First-principles data

When L12 TiPd3 is calculated with PBEsol, the volume per atom is 14.5 Å^3/atom. In the lab, it shows a volume of 13.94 Å³/atom (diffraction).